Calculated properties

P2S3 (diphosphorus trisulfide) [No. 14] / rVV10 / calculated Eg: 2.1 eV
Mg2AuAg [Fm-3m], started as Fm-3m / DFT-HSE06 / calculated Eg: 0.0 eV
ε-InSe [P-6m2], -3% uniaxial strain along [0001], other dimensions held / M06-HF / calculated Eg: 5.7 eV; vs experiment: unstrained InSe (P-6m2): band gap 1.31 eV (4 K, near-band-edge photoluminescence peak)
RhP (rhodium monophosphide) [No. 194] / DFT (LDA) / calculated Eg: 0.0 eV; vs experiment: RhP (phase not stated): band gap 0 eV (a metal, no gap)
InPS4 [I222] / MGGAC / calculated Eg: 2.9 eV; vs experiment: InPS4 (I-4): band gap 3.44 eV
Zn2SeTe [No. 160] / DFT-HSE06 / calculated Eg: 1.5 eV; vs experiment: ZnSe0.5Te0.5 (alloy, F-43m): band gap 2.12 eV
orthorhombic tin monosulfide [No. 62], +2% strain along the [001] axis, no transverse cell relaxation / HISS / calculated Eg: 1.7 eV; vs experiment: unstrained SnS (orthorhombic, Pnma): band gap 1.08 eV (single crystal, 300 K, indirect, optical absorption)
L12 Rh3Ti / optB88-vdW / calculated Eg: 0.0 eV; vs experiment: band gap 0 eV (a metal, no gap)